{"formula": "NbWAl", "sg": "#74", "xc": "HSEsol", "volume [Å³ per atom]": 16.1}
{"formula": "SnSe", "sg": "#156", "xc": "r2SCAN+rVV10", "volume [Å³ per atom]": 30.4, "lab value": "SnSe (Fm-3m): volume = 27.27 Å³/atom (diffraction)"}
{"formula": "Zn₃Al", "sg": "#166", "xc": "MACE-MPA-0 (machine-learned potential)", "volume [Å³ per atom]": 15.6}
{"formula": "LaYO₃", "sg": "#156", "case": "-0.75% biaxial strain in the (0001) plane", "xc": "PET-OMat-S (machine-learned potential)", "volume [Å³ per atom]": 15.1}
{"formula": "AlSe", "sg": "#160", "xc": "r2SCAN+D3(BJ)", "volume [Å³ per atom]": 24.9}
{"formula": "HfCoZn", "sg": "#63", "xc": "hybrid DFT (HSE06)", "volume [Å³ per atom]": 14.9}
{"formula": "PbO", "sg": "#62", "xc": "rVV10", "volume [Å³ per atom]": 19.5, "lab value": "PbO (P4/nmm): volume = 19.64 Å³/atom (diffraction)"}
{"formula": "chalcopyrite-type CuPN₂", "case": "+0.8% uniaxial strain along [001]", "xc": "AM05", "volume [Å³ per atom]": 9.6}
{"formula": "GaAl₂N₃", "sg": "#71", "xc": "DFT (PBEsol)", "volume [Å³ per atom]": 8.7}
{"formula": "AuBiS₂", "sg": "#166", "case": "+1.5% biaxial strain in the (0001) plane", "xc": "hybrid DFT (HSE06)", "volume [Å³ per atom]": 29.3}
{"formula": "1T-HfS2", "sg": "P-3m1", "xc": "r2SCAN+rVV10", "volume [Å³ per atom]": 22.2}
{"formula": "Li2ClI", "sg": "I-42d", "case": "-1.5% biaxial strain in the (001) plane", "xc": "PET-OMat-S+D3(BJ) (machine-learned potential)", "volume [Å³ per atom]": 24.4}